- BaGa2Sb2O7 in R32, No. 155: HSE computed band gap 4.38 eV
- Rb2BiTeO6 in R-3m: HSE computed band gap 0.00 eV
- La3AsS2 in Immm: HSE computed band gap 0.00 eV
- barium osmium oxide BaOs2O6 in P-31m, No. 162: HSE computed band gap 2.14 eV
- KCdBO3 in P63/mmc, No. 194: HSE computed band gap 4.02 eV
- RbYCuBr5 in C2/c: HSE computed band gap 3.59 eV
- intermetallic MgAgZnGa2 in Cmcm, No. 63: r²SCAN computed band gap 0.00 eV
- In3SiF7 in Cm, No. 8: HSE computed band gap 2.58 eV
- Sc2HfRh in Cmcm: r²SCAN computed band gap 0.00 eV
- yttrium silver selenide Y6AgSe4 in Cmcm, No. 63: HSE computed band gap 0.00 eV
- rubidium silver thorium telluride RbAgThTe3 in Cmcm, No. 63: r2SCAN+rVV10 computed band gap 1.59 eV
- TlAlVF6 in Imma: HSE computed band gap 2.65 eV
- lithium plutonium titanium sulfide Li3PuTi2S6 in C2/m, No. 12: r²SCAN computed band gap 0.00 eV
- plutonium chloride PuCl3 in P63/m, No. 176: r²SCAN computed band gap 0.74 eV
- AuSiTe in C2/m, No. 12: HSE computed band gap 0.00 eV
- La2CoFeO6 in R-3: HSE computed band gap 3.03 eV
- LaIrBr in P-3m1: HSE computed band gap 0.00 eV
- Y4GeCSb in Cmcm: r²SCAN computed band gap 0.00 eV
- iron molybdenum fluoride FeMoF5 in C2/c, No. 15: HSE computed band gap 3.69 eV
- CaCr3(P2O7)2 in P21/c, No. 14: HSE computed band gap 3.63 eV
- double perovskite Ba2DySbO6: HSE (remark: 4f levels left out) computed band gap 5.64 eV [lab value: band gap 4.52 eV (UV-Vis reflectance)]
- SiH3I in P21/c, No. 14: HSE computed band gap 5.10 eV
- RaSbO2Cl in Cmcm: r²SCAN computed band gap 3.12 eV
- thallium silver neptunium chloride TlAgNpCl6 in P-31c, No. 163: r2SCAN+U computed band gap 1.57 eV
- Fr2TlSbI6 in Fm-3m, No. 225: HSE computed band gap 0.98 eV
- cesium niobium sulfide CsNbS6 in Cc, No. 9: HSE computed band gap 2.67 eV
- yttrium platinum germanide YPtGe in Pnma, No. 62: r²SCAN computed band gap 0.00 eV
- intermetallic Y3Ga5 in Pnma, No. 62: r²SCAN computed band gap 0.00 eV
- CsNaCdS2 in I-4m2: HSE computed band gap 2.76 eV
- Cu2MnSnTe2Se2 in C2, No. 5: HSE computed band gap 0.81 eV
- cesium strontium samarium bromide CsSrSmBr6 in P-31c, No. 163: HSE (remark: 4f levels left out) computed band gap 5.79 eV
- Cs6H3IBr2 in C2/m, No. 12: HSE computed band gap 4.02 eV